At the r²SCAN level, Sn₂In₃AlMn₆Zr [P-6m2, no. 187] (spins alternating (10-11) planes) shows a near-Fermi-level density of states (DOS, window half-width ≈ 0.4 eV) of 0.650 states/eV per atom and a largest atomic spin magnetic moment of 3.060 μB.
At the PET-MAD-S 1.6 (machine-learned potential) level, BiNi₉Sb₂O₃ [P-3m1, no. 164] (+2.4% shear strain between [0001] and [1-100]) shows a strain energy per atom of 0.685 meV per atom and a shearing stress (τ) of 0.679 GPa.
At the HSE06 level, AuCs₅Cl₄ [C2/m, no. 12] shows an E_f of -1.71 eV atom⁻¹.
At the r2SCAN+SOC level, Ga₄MoVHf [I-4m2, no. 119] shows a mean atomic volume of 15.5 Å^3/atom.
According to r²SCAN, Zn₂AgHf [Fm-3m, no. 225] (on the lattice of LaAgZn2) has an average nearest-neighbor distance of 2.995 angstrom and an average of the 8 shortest interatomic distances from the Hf site of 2.995 angstrom.
At the WC level, ordered AlP₀.₂₅As₀.₇₅ [Amm2, no. 38] shows a mean atomic volume of 22.3 Å^3/atom.
At the PBEsol level, Sn₄Co₂Ag [R-3m, no. 166] shows a computed E_gap of 0.00 eV.
According to PBEsol+D3, Ag2MgGeS4 [I-42m] has an E_f of -0.50 eV atom⁻¹.
According to PBEsol, RhAlCu2 [Pmm2] has a ΘD (elastic) of 426.4 K.
According to r2SCAN+D3(BJ), lithium gallium diselenide (LiGaSe₂) [Pccm, no. 49] has a mean atomic volume of 23.2 Å^3/atom. When LiGaSe2 (Pna21) is measured, the volume is 22.98 Å³/atom (diffraction).
According to PBEsol, Ti₆ZrHfGe₄ [Amm2, no. 38] has a bulk modulus B of 136 GPa.
At the AM05 level, Ca₂SbI [P3m1, no. 156] (on the lattice of Ca2BiI) shows a computed E_gap of 1.72 eV.
At the MACE-MPA-0 (machine-learned potential) level, Fe5Co6In [Immm] shows a lowest optical phonon frequency at Γ (imaginary shown as negative) of 102.8 1/cm.
At the HSE06@PBE level, AlGaZnS₄ [I-4, no. 82] (-2.4% biaxial strain in the (001) plane) shows a computed lowest direct band-gap energy E_dir of 4.029 eV.
At the MS1 level, B5NAs2Sb2 [R3m] shows a mean atomic volume of 14.2 Å^3/atom.
At the OFR2 level, Nb₂Ti₂B₃ [R-3m, no. 166] shows a computed E_gap of 0.00 eV.
At the SOGGA11-X level, ScIn6GaN8 [P3m1] shows a computed E_gap of 3.01 eV.
At the PBEsol level, GaNiRuLi [F-43m, no. 216] shows an E_f of -0.12 eV atom⁻¹.
At the LDA level, B11 AuTi [P4/nmm, no. 129] (+1.6% uniaxial strain along [001]) shows a mean atomic volume of 16.1 Å^3/atom. In the lab, unstrained AuTi (Pm-3m) shows a volume of 17.23 Å³/atom (diffraction).
At the r²SCAN level, Fe₂BiF₉ [P321, no. 150] (remark: not the ground state) shows a mean atomic volume of 13.8 Å^3/atom.
At the BEEF-vdW level, Pt₂Pd₃Fe₃ [Pmmm, no. 47] (on the lattice of Fe3Pd3Ni2) shows a computed E_gap of 0.00 eV.
According to r²SCAN, ordered PbSe₀.₅S₀.₅ [P4/mmm, no. 123] (+1.5% biaxial strain in the (001) plane) has a strain energy per atom of 5.243 meV per atom and an average in-plane stress (σxx + σyy)/2 (tensile > 0) of 1.956 GPa.
At the r²SCAN level, Hf₃Ta₅ [P4/mmm, no. 123] (on the lattice of Ta5Nb3) shows a computed E_gap of 0.00 eV.
According to PBEsol, Sn₃CdPb₂S₆ [C2/m, no. 12] has a minimum first-shell coordination distance d_min of S of 2.608 angstrom and a longest S bond length in the first coordination shell of 3.222 angstrom.
According to HSE06+D3, ZnPbTe₂ [R3m, no. 160] (-1% biaxial strain in the (0001) plane) has a computed E_gap of 1.20 eV.
At the HSE06 level, BiAg₃Se₄ [Pc, no. 7] (remark: doubtful: it includes the strain energy of another functional's geometry) shows an E − E(I-42m ordering) of 67.68 meV per atom.
According to PBEsol, Bi₃SbS₃ [P2₁/m, no. 11] has an E_f of -0.20 eV atom⁻¹.
According to SevenNet-l3i5 (machine-learned potential), BiAu₂SrF₈ [P-1, no. 2] (remark: without LO-TO splitting) has an ω_max(Γ) of 447 1/cm.
According to SCAN, Mg2PbS3 [P-3m1] has an electron effective mass m* of 0.42 m0.
According to r²SCAN, GeSi₁₃ [Cm, no. 8] (-0.8% uniaxial strain along [010]) has a longest Ge bond length in the first coordination shell of 2.397 angstrom and an average transverse strain of 0.159 %.
According to r²SCAN, RbCN [Pmmn] has a shear sound speed (polycrystalline) of 1.388 km s⁻¹ and a ΘD (elastic) of 156.6 K.
According to MACE-MPA-0 (machine-learned potential), Al₃Ga₂O₈ [C2/m, no. 12] (-1.5% uniaxial strain along [100]) has a mean atomic volume of 10.1 Å^3/atom.